Formula & Space group & Case & expt. & Theory & Remark & Cell volume per atom [A^3/atom] \\
\hline
tetragonal MgCu₂Sn & P4/mmm & - & - & DFT (LDA) & - & 15.3 \\
tetragonal Ir₄PdAuZn₆ & I4/mmm & uniaxial [001] strain of +2% & - & HSEsol & - & 13.7 \\
cubic HfPtSi & F4̄3m & uniaxial [001] strain of -1% & unstrained HfPtSi (Pnma): volume 15.91 Å³/atom (diffraction) & PET-MAD-S 1.6 (machine-learned potential) & - & 18.5 \\
cubic CaWF₆ & Fm3̄m & - & - & DFT (PBEsol) & - & 18.5 \\
cubic Hf₃PbO₈ & P4̄3m & - & - & DFT (PBEsol) & - & 11.3 \\
NaBa4CuC2O10 & I-42m & at 12 GPa & - & PET-OMAD-S (machine-learned potential) & - & 12.7 \\
tetragonal BaRh₂P₂ & I4/mmm & - & - & PET-OMAD-S (machine-learned potential) & - & 19.2 \\
CdHg4SeTe4 & R3m & +1.5% biaxial strain in the (11-20) plane & - & HSE12s & - & 34.6 \\
In3GaN4 & P-4m2 & - & - & DFT (r2SCAN) & - & 14.5 \\
orthorhombic ScTi₂Nb₃Mo₃Ga₃ & Cmm2 & - & - & DFT (PBEsol) & doubtful: it relaxed to a cell whose proportions differ from the given one's by over 8% & 16.1 \\
Sn4S2SeTe & C2/m & - & - & LC-ωPBE & - & 27.8 \\
rhombohedral Cs₂RbMg₃H₉ & R3̄m & - & - & SG4 & - & 15.6 \\
rhombohedral WSTe & R3m & biaxially strained by -1% in the (0001) plane & - & PET-MAD-S 1.6+D3(BJ) (machine-learned potential) & - & 20.8 \\
tetragonal MgLa₂Al & P4/mmm & - & - & HISS & - & 29.7 \\
rhombohedral H₆O₂ICl & R3m & - & - & sX-LDA & - & 12.9 \\
orthorhombic aluminium(II) oxide & Immm & - & - & DFT (LDA) & - & 12.3 \\
Pb4SSe2Te & R3m & at 2 GPa & - & SevenNet-0 (machine-learned potential) & - & 29.3 \\
trigonal MgSc₂GeO₆ & P3̄m1 & biaxially strained by +1.6% in the (0001) plane & - & DFT (LDA) & - & 11.4 \\
trigonal In₃Al₃NP₅ & P3m1 & uniaxial [11̄00] strain of +0.5% & - & CHGNet 0.3.0 (machine-learned potential) & - & 21.5 \\
SnSi4Ge2C & Cm & - & - & PET-OMAD-S (machine-learned potential) & - & 19.0 \\
Nb2FePtSn2 & I-42d & -1.5% biaxial strain in the (100) plane & - & r2SCAN+rVV10 & - & 18.4 \\
HfZrMo2Ge2 & I4mm & - & - & DFT (PBEsol) & - & 17.1 \\
trigonal Hf₃Se₄Te₂ & P3̄m1 & - & - & rVV10 & - & 27.6 \\
orthorhombic WMoRuPt & Pmmm & - & - & DFT (r2SCAN) & - & 14.9 \\
trigonal ordered Cd₀.₅Hg₀.₅S & P3m1 & biaxially strained by -1.2% in the (0001) plane & - & DFT (LDA) & - & 23.9 \\
orthorhombic SrLaAuSTe₂ & Cmcm & biaxially strained by -0.8% in the (001) plane & - & DFT (PBEsol) & - & 27.6 \\
monoclinic GaAlB₂As₂P₂ & Pm & - & - & DFT (LDA) & - & 16.5 \\
Nb4Mo3Pt & Pmmm & +4.5% biaxial strain in the (001) plane & - & r2SCAN+SOC & - & 17.4 \\
tetragonal Cs₂Na₂OAt₂ & I4/mmm & - & - & DFT (LDA) & - & 34.0 \\
tetragonal SrPd₂SnP & I4mm & - & - & r2SCAN-L & - & 20.9 \\
1T-silicon ditelluride & - & biaxially strained by +2.4% in the (0001) plane & - & rVV10 & - & 29.0 \\
orthorhombic In₃AlAs₂Sb₂ & Pmm2 & - & - & DFT (r2SCAN) & - & 30.2 \\